DFT results

We ran DFT (LDA) on ordered Zn0.5Hg0.5Se in Cm (uniaxial strain ε = +2% along [001]) (remark: without LO-TO splitting) and found that its highest-frequency Γ mode without LO–TO splitting is 215 1/cm.
When ordered Mg0.5Hg0.5Se in I-42d (uniaxial strain ε = +2% along [001]) is calculated with DFT (PBEsol) (remark: without LO-TO splitting), the highest-frequency Γ mode without LO–TO splitting is 286 1/cm.
We ran DFT (PBEsol) on hexagonal barium dibromide (remark: without LO-TO splitting) and found that its highest-frequency Γ mode without LO–TO splitting is 140 1/cm.
We ran PET-OMat-S (machine-learned potential) on TaCuGe2 in P4/nmm (remark: without LO-TO splitting) and found that its highest-frequency Γ mode without LO–TO splitting is 231 1/cm.
We ran DFT (r2SCAN) on InGa3As4 in R3m (remark: without LO-TO splitting) and found that its highest-frequency Γ mode without LO–TO splitting is 269 1/cm.
We ran hybrid DFT (HSE06) on W3Mo3Al2 in P-4m2 (remark: without LO-TO splitting) and found that its highest-frequency Γ mode without LO–TO splitting is 361 1/cm.
When the lithium oxide LiO8 in Cm (applied [010]–[100] shear of +4.5%) is calculated with DFT (r2SCAN) (remark: doubtful: the cells may differ in a second way, such as a distortion that only some of them made, so their differences needn't come from the stated change; without LO-TO splitting), the highest-frequency Γ mode without LO–TO splitting is 1539 1/cm.
We ran DFT (PBEsol) on Ti3Ir2NiZnAl2 in Amm2 (remark: without LO-TO splitting) and found that its highest-frequency Γ mode without LO–TO splitting is 358 1/cm.
When V4AuC2P in P-6m2 is calculated with PET-OMat-S (machine-learned potential) (remark: without LO-TO splitting), the highest-frequency Γ mode without LO–TO splitting is 657 1/cm.
When HgTe (mercury(II) telluride) in F-43m (ε_biax = +2.4% in the (001) plane, all other strains zero) is calculated with PET-MAD-S 1.6+D3(BJ) (machine-learned potential) (remark: without LO-TO splitting), the highest-frequency Γ mode without LO–TO splitting is 95 1/cm. Measurements on HgTe (zinc blende, F-43m) find a highest zone-centre phonon of 116 cm⁻¹ (film, 1.5 K, resonant Raman scattering).
When the strontium magnesium silicide SrMgSi in P42/mmc is calculated with SevenNet-0 (machine-learned potential) (remark: without LO-TO splitting), the highest-frequency Γ mode without LO–TO splitting is 274 1/cm.
When NbS in P-6m2 is calculated with DFT (PBEsol) (remark: without LO-TO splitting), the highest-frequency Γ mode without LO–TO splitting is 374 1/cm.
We ran PET-OMat-S (machine-learned potential) on Cd4BeSeTe4 in R3m (remark: without LO-TO splitting) and found that its highest-frequency Γ mode without LO–TO splitting is 453 1/cm.
We ran DFT (PBEsol) on Ta2MoCr intermetallic in Fm-3m (remark: without LO-TO splitting) and found that its highest-frequency Γ mode without LO–TO splitting is 249 1/cm.
When MoPt3Al2 intermetallic in P4/mmm is calculated with AM05 (remark: without LO-TO splitting), the highest-frequency Γ mode without LO–TO splitting is 362 1/cm.
When In5As4Sb in I-4m2 (+2.4% uniaxial strain along [001], other dimensions held) is calculated with DFT (PBEsol) (remark: without LO-TO splitting), the highest-frequency Γ mode without LO–TO splitting is 212 1/cm.
We ran r2SCAN+rVV10 on GeSn2S2Se4 in P3m1 (in the unit cell of NbSn2S2Se4) (remark: without LO-TO splitting) and found that its highest-frequency Γ mode without LO–TO splitting is 352 1/cm.
When ordered ZnS0.6Te0.4 in C2 ([010] axis strained by +3%, remaining dimensions unchanged) is calculated with DFT (r2SCAN) (remark: without LO-TO splitting), the highest-frequency Γ mode without LO–TO splitting is 295 1/cm.
We ran DFT (r2SCAN) on ordered Hf0.5Zr1.5Hg in P4mm (remark: without LO-TO splitting) and found that its highest-frequency Γ mode without LO–TO splitting is 201 1/cm.
When Ag2CuZn intermetallic in P4mm is calculated with hybrid DFT (HSE06) (remark: without LO-TO splitting), the highest-frequency Γ mode without LO–TO splitting is 182 1/cm.
We ran PET-OMat-S (machine-learned potential) on C15 TiCr2 (applied [001]–[110] shear of +1.12%) (remark: without LO-TO splitting) and found that its highest-frequency Γ mode without LO–TO splitting is 414 1/cm.
We ran PET-MAD-S 1.6 (machine-learned potential) on ZnLuGaSe2STe in P1 (remark: without LO-TO splitting) and found that its highest-frequency Γ mode without LO–TO splitting is 324 1/cm.
We ran PET-OMAD-S (machine-learned potential) on SrBaNI in P63mc (remark: without LO-TO splitting) and found that its highest-frequency Γ mode without LO–TO splitting is 396 1/cm.
We ran PET-OMat-S (machine-learned potential) on Cs2MoF5 in P4/mmm (remark: not the ground state; without LO-TO splitting) and found that its highest-frequency Γ mode without LO–TO splitting is 499 1/cm.